DFT results

Compound & Space group & System & Functional & Result & measured \\
\hline
Mo3Al5 & P4/mmm & +3% shear strain between [110] and [001] & DFT (PBE) & electronic density of states near the Fermi level (within about 0.2 eV) 0.705 states/eV per atom; E$_{strained}$ − E$_{unstrained}$ 3.427 meV per atom; shear stress τ 2.375 GPa & - \\
Ag2NiSn & F-43m & - & DFT (PBEsol) & electronic density of states near the Fermi level (within about 0.2 eV) 0.419 states/eV per atom; mean Fermi speed 7.978 10⁵ m/s & - \\
C4 Mo1 Zr3 & C2/m, #12 & +4.5% uniaxial deformation along [001] & revPBE & electronic density of states near the Fermi level (within about 0.2 eV) 0.366 states/eV per atom & - \\
Si1 Ta3 & Pm-3n, #223 & using the Mo$_{3}$Si cell parameters & DFT (PBEsol) & electronic density of states near the Fermi level (within about 0.2 eV) 0.907 states/eV per atom & - \\
Ge3 Ni4 Si1 & Pm, #6 & - & r2SCAN meta-GGA & electronic density of states near the Fermi level (within about 0.2 eV) 0.298 states/eV per atom & - \\
ZrCr3N4 & Cmmm & at 9 GPa & DFT (PBEsol) & electronic density of states near the Fermi level (within about 0.2 eV) 0.623 states/eV per atom; spin polarization near the Fermi level 49.51 %; highest spin moment of any atom 2.376 Bohr magnetons & - \\
O5 Ru1 W1 & Amm2, #38 & - & DFT (PBE) & electronic density of states near the Fermi level (within about 0.2 eV) 0.248 states/eV per atom & - \\
Nb5 S8 & - & atomically thin sheet, +3.2% in-plane biaxial strain & DFT (PBE) & electronic density of states near the Fermi level (within about 0.2 eV) 0.463 states/eV per atom; E$_{strained}$ − E$_{unstrained}$ 24.19 meV per atom; average in-plane stress (tensile positive) 7.987 N/m & - \\
Co1 Ni2 Pt1 & P2/m, #10 & - & LDA (VWN) & electronic density of states near the Fermi level (within about 0.2 eV) 1.442 states/eV per atom; mean Fermi speed 2.438 10⁵ m/s; spin polarization near the Fermi level -70.62 %; highest spin moment of any atom 1.752 Bohr magnetons & - \\
C1 Sn1 & P-6m2, #187 & - & rev-vdW-DF2 & electronic density of states near the Fermi level (within about 0.2 eV) 0.476 states/eV per atom; mean Fermi speed 7.911 10⁵ m/s; energy relative to the Imm2 phase 543.8 meV per atom & - \\
AgCu2Ti & F-43m & - & r2SCAN meta-GGA & electronic density of states near the Fermi level (within about 0.2 eV) 0.832 states/eV per atom; mean Fermi speed 3.205 10⁵ m/s & - \\
Nb1 W1 & Cmmm, #65 & -1.5% uniaxial deformation along [010] & r2SCAN meta-GGA & electronic density of states near the Fermi level (within about 0.2 eV) 0.626 states/eV per atom; mean Fermi speed 7.464 10⁵ m/s; E$_{strained}$ − E$_{unstrained}$ 1.525 meV per atom; uniaxial tensile stress (negative in compression) -2.437 GPa & - \\
cubic CoZrF$_{6}$ & Fm-3m, #225 & - & DFT (PBE) & electronic density of states near the Fermi level (within about 0.2 eV) 0.903 states/eV per atom; spin polarization near the Fermi level -100 %; highest spin moment of any atom 2.588 Bohr magnetons & - \\
Pb1 Sn1 & R-3m, #166 & biaxial ε$_{∥}$ = +1.5%, (10-10) plane & DFT (PBE) & electronic density of states near the Fermi level (within about 0.2 eV) 0.551 states/eV per atom; mean Fermi speed 12.50 10⁵ m/s; average in-plane stress (σ$_{xx}$ + σ$_{yy}$)/2 (tensile > 0) 0.168 GPa & - \\
TiCo2Al & P4/mmm & +1% biaxial strain in the (110) plane & DFT (PBE) & electronic density of states near the Fermi level (within about 0.2 eV) 0.537 states/eV per atom; mean Fermi speed 2.971 10⁵ m/s; spin polarization near the Fermi level 48.11 %; highest spin moment of any atom 0.562 Bohr magnetons; E$_{strained}$ − E$_{unstrained}$ 2.092 meV per atom; average in-plane stress (σ$_{xx}$ + σ$_{yy}$)/2 (tensile > 0) 2.930 GPa & unstrained TiCo2Al (Fm-3m): ordered moment = 0.35 μB (for Co) \\
CoBN2 & P-3m1 & at 8 GPa & DFT-LDA & electronic density of states near the Fermi level (within about 0.2 eV) 0.327 states/eV per atom & - \\